Calculated properties

At the DFT (r2SCAN) level, MgAl2SiN4 (Pmn21) (element: N) shows a mean screening shift of the N 1s core level of 1.64 eV. According to HSEsol, monoclinic Na<sub>2</sub>SiTe<sub>4</sub> (P2<sub>1</sub>/c) has an E<sub>form</sub> of -0.5 eV per atom. At the DFT (r2SCAN) level, SrPd3O6 (Cmmm) shows a modulus of rigidity (G) of 64 GPa and an elastic modulus (E) of 170 GPa. At the DFT (r2SCAN) level, a (120)-oriented orthorhombic AlNbNi surface (Amm2) shows a γ<sub>surf</sub> of 2.4 J m⁻². According to DFT (r2SCAN), cubic NNi<sub>3</sub> (Pm-3m) has a compression modulus of 180 GPa. At the r2SCAN+U level, double perovskite Ba<sub>2</sub>MnO<sub>6</sub>W (Fm-3m) shows a modulus of rigidity (G) of 68 GPa and an elastic modulus (E) of 175 GPa. At the DFT (r2SCAN) level, ZrGeO4 (I41/a) shows a compression modulus of 228 GPa. In experiments on it, the bulk modulus is 238 GPa. At the DFT (r2SCAN) level, monoclinic Ca<sub>3</sub>O<sub>6</sub>Ru (P2<sub>1</sub>/c) shows a t<sub>max</sub> (frontier d bands) of 0.098 eV, an energy spread of the frontier d-orbital levels of 0.06 eV, a frontier d-band width W of 0.93 eV and an effective lattice dimensionality set by the strong intersite hopping amplitudes of 3. At the DFT (r2SCAN) level, VCoSi (Pnma) shows a modulus of rigidity (G) of 122 GPa and an elastic modulus (E) of 302 GPa. At the DFT (r2SCAN) level, tetragonal MgSe<sub>2</sub>Zn (I-42d) shows an E<sub>form</sub> of -1.1 eV per atom. At the Slack's formula on r2SCAN's elastic constants level, CaWO4 (I41/a) shows a lattice thermal conductivity at room temperature from the Slack model of 3.0 W/(m K). When CaWO4 (I41/a) is measured, the thermal conductivity is 4.6 W/(m K) (single crystal). At the derived from the RPA on the spins' coupling (on r2SCAN+U's orbitals) level, Na2CrF4 (P21/c) (remark: too small to rank the orders) shows an E<sub>FM</sub> − E<sub>AFM</sub> for the lowest antiparallel configuration (RPA) of 0.0 meV per magnetic atom. At the DFT (r2SCAN) level, orthorhombic B<sub>2</sub>NbTi (Amm2) shows a compression modulus of 244 GPa. At the r2SCAN+rVV10 level, a (31-1)-oriented monoclinic Bi<sub>2</sub>O<sub>6</sub>S surface (C2/c) shows a γ<sub>surf</sub> of 0.7 J m⁻². At the r2SCAN+rVV10 level, tetragonal HfO<sub>2</sub> (P4<sub>2</sub>/nmc) shows a net spin moment of 0.0 μ_B/atom. According to hybrid DFT (HSE06), CuCdVO4 (Cmcm) has a computed VBM–CBM gap of 2.3 eV. According to PBEsol+DMFT at 600 K, paramagnetic, orthorhombic BaFe<sub>2</sub>O<sub>4</sub> (Cmc2<sub>1</sub>) has a largest single-axis instantaneous local moment from dynamical mean-field theory of 4.67 μ_B, a maximum persistent local magnetic moment along one axis in the paramagnetic state (DMFT) of 4.64 μ_B and a DMFT band gap in the paramagnetic phase of 4.05 eV. At the hybrid DFT (HSE06) level, Ba3SrN2F2 (R3m) shows a computed VBM–CBM gap of 2.1 eV. According to DFT (r2SCAN), rock-salt ZrN (Fm-3m) has a modulus of rigidity (G) of 157 GPa and an elastic modulus (E) of 392 GPa. When it is measured, the shear modulus is 160 GPa and the Young's modulus is 392 GPa (polycrystal, sound velocity). According to G0W0 with spin-orbit coupling, monoclinic Be<sub>2</sub>MgTe<sub>3</sub> (Cc) has a computed VBM–CBM gap of 3.1 eV. At the the RPA on formation and cohesion (on r2SCAN's orbitals) level, rhombohedral HfO<sub>6</sub>Sr<sub>4</sub> (R-3c) shows a cohesive energy in the random-phase approximation of 5.72 eV per atom and a compound formation energy from RPA total energies of -3.25 eV per atom. According to DFT (r2SCAN), hexagonal C<sub>2</sub>GaHf<sub>3</sub> (P6<sub>3</sub>/mmc) has a γ at τ<sub>max</sub> of 10 % and an ideal shear strength on the (001) plane along the a axis of 8.88 GPa. According to AFQMC on cohesion (against r2SCAN), rhombohedral C<sub>2</sub>O<sub>6</sub>SrTl<sub>2</sub> (R-3m) has a ΔE<sub>coh</sub> (AFQMC − DFT) of -0.04 eV per atom. At the DFT (r2SCAN) level, monoclinic InIrO<sub>4</sub> (P2<sub>1</sub>/c) shows a modulus of rigidity (G) of 85 GPa and an elastic modulus (E) of 224 GPa.